| Crystal | Symmetry | Case | Functional | Result | observed |
|---|---|---|---|---|---|
| cesium bismuth bromide perovskite | - | +3% biaxial strain in the (0001) plane | DFT-HSE06 | cell volume per atom 43 A^3/atom | unstrained Cs3Bi2Br9 (P-3m1): volume 38.79 Å³/atom (diffraction) |
| gamma-titanium aluminide | P4/mmm | -3% uniaxial strain along [001] | DFT-r2SCAN | average transverse strain 1.031 % | - |
| Hf3Si4C7 | R3m | - | DFT-HSE06 | computed E_gap 1.6 eV | - |
| MoW2TaP4 | C2 | - | DFT-r2SCAN | electron-phonon coupling parameter 0.383; electronic mean free path at T = 300 K 6.266 nm | - |
| HOF | P212121 | at 3 GPa | r²SCAN+D3(BJ) | lowest zone-center optical phonon frequency (negative if imaginary) 103.1 cm^-1 | - |
| PdNaCsH2 | I4mm | +1.5% biaxial strain in the (001) plane, other dimensions held | DFT-HSE06 | computed E_gap 0.9 eV | - |
| LiInSnTe3Se | P1 | - | DFT-r2SCAN | lowest zone-center optical phonon frequency (negative if imaginary) 45.17 cm^-1 | - |
| Cu6WTi2 | P6/mmm | - | mBEEF | computed E_gap 0.0 eV | - |
| Al2CuRu | P6_3mc | - | DFT-r2SCAN | density 6.331 g/cm^3; average nearest-neighbour interatomic distance 2.488 Å; lattice parameter along the a axis 4.149 Å; c-axis length 7.692 Å; mean distance between the ruthenium site and the 11 closest atoms 2.614 Å | - |
| Pd5SiP | P4/mmm | - | PET-OMat-S (machine-learned potential) | bulk modulus K 169 GPa | - |
| Au3Zr2Mg | P4/mmm | on the lattice of MgTi2Au3 | mBEEF | computed E_gap 0.0 eV | - |
| Mo3Ta2 | R-3m | on the lattice of V2Mo3 | WC | DOS near EF (about ±0.2 eV) 0.489 states/eV per atom | - |